formula & space group & case & functional & calculated band gap [eV] & expt. \\
\hline
Pb5Sb & R32, #155 & on the lattice of Hg5Sb & DFT-PBEsol & 0.00 & - \\
MgBr2 & Cmcm, #63 & on the lattice of MgCl2 & vdW-DF-cx & 2.82 & unstrained MgBr2 (P-3m1): band gap = 8.2 eV \\
wurtzite BP & P6_3mc, #186 & at 7.5 GPa & GFN1-xTB (tight binding) & 2.58 & BP (F-43m) at ambient pressure: band gap = 2.2 eV (powder, optical spectroscopy) \\
Mg3H4O5 & P-3m1, #164 & -2% uniaxial strain along [1-100] & PBE0@PBE & 6.82 & - \\
rock-salt SrTe & Fm-3m & -1.2% biaxial strain in the (111) plane & DFT-PBEsol & 1.49 & unstrained SrTe (Fm-3m): smallest direct gap = 3.6 eV (optical spectroscopy) \\
BaPCl & I4mm, #107 & on the lattice of CaPCl & DFT-PBE & 0.00 & - \\
GeSi3O8 & C2, #5 & +2.4% biaxial strain in the (001) plane & DFT-PBE & 4.97 & - \\
B2 AgMg & - & on the lattice of AgCd & DFT-PBE & 0.00 & unstrained AgMg (Pm-3m): band gap = 0 eV (metallic, no gap) \\
SnSi2O6 & C222, #21 & +3% uniaxial strain along [010] & HSE06@PBE & 5.09 & - \\
PtNi3Si4 & Pm, #6 & - & DFT-PBEsol & 0.00 & - \\
HfSnO4 & Cmmm & -2.4% uniaxial strain along [001] & HSE06@PBE & 4.29 & - \\
SrIn2SbP & P6_3mc, #186 & +1.5% uniaxial strain along [0001], other dimensions held & RPBE & 0.25 & - \\
InP & - & +0.75% uniaxial strain along [110] & GLLB-SC & 1.31 & unstrained InP (F-43m): band gap = 1.35 eV (300 K) \\
Ba2RuNbO6 & P4/mmm, #123 & - & DFT (LDA) & 0.00 & - \\
BeGeAs2 & I-42d & - & PBE0@PBE & 1.89 & - \\
KCdSb & P6_3mc, #186 & - & WC & 0.00 & - \\
Ti4SeS7 & - & two-dimensional crystal & DFT-PBEsol & 0.00 & - \\
NaAgO & I4/mmm & started as I-4m2 & HSE06@PBE & 2.38 & - \\
Sn3Ge3Si6N16 & P1 & -2.25% biaxial strain in the (010) plane, other dimensions held & HSE06@PBE & 4.37 & - \\
CsBa & C2/m & - & DFT-PBEsol & 0.00 & - \\
ScY2Al3N6 & P3m1, #156 & on the lattice of ScIn2Al3N6 & HSEsol & 3.28 & - \\
SnPtS4 & P-3m1 & -1% biaxial strain in the (0001) plane & GW (G0W0 from PBE) & 1.30 & - \\
Sc3Co2Ge3 & Cmcm, #63 & +1% biaxial strain in the (001) plane & LAK & 0.00 & - \\
LaLuSc2O6 & I-42m, #121 & - & DFT-r2SCAN & 3.93 & - \\
WMoSe4 & P-6m2 & -2.25% uniaxial strain along [0001], other dimensions held & GW (G0W0 from PBE) & 1.03 & Mo0.5W0.5Se2 (monolayer, P63/mmc): optical gap = 1.57 eV (monolayer, 300 K, photoluminescence) \\
PbSnAs2 & R3m, #160 & on the lattice of PbSnP2 & PBEsol+D3(BJ) & 0.00 & - \\
SrAlSiH & P3m1, #156 & - & HSEsol & 1.07 & band gap = 0.63 eV (powder, optical absorption) \\
monoclinic BaBiO3 & C2/m, #12 & +2.25% shear strain between [100] and [010] & DFT-r2SCAN & 0.28 & - \\
beta-AgBiSe2 & - & - & PBE0 & 1.10 & AgBiSe2 (P-3m1): band gap = 0.6 eV (at an unstated temperature) \\
Li2TaNbS6 & R3, #146 & - & HSE06@PBE & 1.78 & - \\
PtRhAl4 & P4/mmm, #123 & - & DFT-PBE & 0.00 & - \\
AlInN2 & P4/mmm, #123 & on the lattice of ScInN2 & DFT-PBE & 0.31 & Al0.5In0.5N (alloy, wurtzite, P63mc): optical gap = 2.56 eV (film, sputtered on sapphire, degenerate n-type 10^20-10^21 cm-3, Burstein-Moss shifted) \\